Calculated properties

Task: estimate the HSE06+D3 result for monoclinic O32Se15Ti (space group Cm).
Answer: calculated band gap 4.6 eV

Task: estimate the r2SCANh result for monoclinic Mg16NiP16Sr7 (space group Cm).
Answer: calculated band gap 1.2 eV

Task: estimate the r²SCAN result for the (10-10) surface of Sc3Zr2Sb3 (space group P63/mcm).
Answer: WF 4.0 eV

Task: estimate the r²SCAN result for the (11-20) surface of CdAlSbTe (space group R3m).
Answer: non-dissociative CH4 adsorption energy with the r2SCAN functional -0.09 eV

Q: What does r²SCAN give for trigonal Ga2Ni3Sc (space group P-3m1)?
A: The crystal density is 7.41 g/cc, the decomposition energy (negative if stable) is 46 meV atom⁻¹, the cohesive energy per atom is 4.45 eV/atom and the DOS(EF) is 0.49 per eV per atom.

Task: estimate the r²SCAN result for skutterudite RuSb3 (remark: the magnetic order is undecided).
Answer: largest atomic magnetic moment 0.08 Bohr magnetons, Js 0.02 T, magnitude of the spin polarization at the Fermi level 3 % and E(lowest non-FM order) − E(FM) 0.0 meV per magnetic atom

Task: estimate the r²SCAN result for K2PdS2 (space group Immm).
Answer: mean atomic volume 24 A^3/atom

Q: What does an optimally tuned hybrid with spin-orbit coupling give for zincblende InP?
A: The calculated band gap is 1.4 eV.
In the lab, InP (F-43m) shows a band gap of 1.42 eV (Varshni fit to 0 K).